{"formula": "α-Ga₄GeO₈", "xc": "r²SCAN", "lattice parameter a [Å]": 12.25, "lattice parameter b [Å]": 3.012, "unit cell dimension c [Å]": 9.420, "density [g/cm^3]": 5.602, "avg. NN distance rNN [Å]": 1.855, "β angle of the conventional unit cell [degrees]": 125.1, "measured": "a = 12.169, b = 3.005, c = 9.414 Å (diffraction, on the paper's own axes)"}
{"formula": "bismuth oxyselenide", "sg": "I4/mmm, No. 139", "xc": "GGA-PBE", "lattice parameter a [Å]": 3.924, "unit cell dimension c [Å]": 12.39, "density [g/cm^3]": 9.204, "avg. NN distance rNN [Å]": 2.536, "min. Bi–1NN distance [Å]": 2.341, "longest Bi–X distance (X = first-shell neighbor) [Å]": 2.341, "measured": "a = 3.89 Å (body-centred tetragonal layered, X-ray diffraction)"}
{"formula": "ordered Ga₀.₅Al₀.₅N", "sg": "P3m1, No. 156", "xc": "GGA-PBEsol", "lattice parameter a [Å]": 3.146, "unit cell dimension c [Å]": 5.096, "density [g/cm^3]": 4.741, "avg. NN distance rNN [Å]": 1.909, "min. N–1NN distance [Å]": 1.898, "longest N–X distance (X = first-shell neighbor) [Å]": 1.960}
{"formula": "Ba2FeTaO6", "sg": "P4/mmm", "xc": "DFT-LDA", "lattice parameter a [Å]": 3.970, "unit cell dimension c [Å]": 8.054, "density [g/cm^3]": 7.947, "avg. NN distance rNN [Å]": 2.121, "min. Ba–1NN distance [Å]": 2.701, "longest Ba–X distance (X = first-shell neighbor) [Å]": 2.960}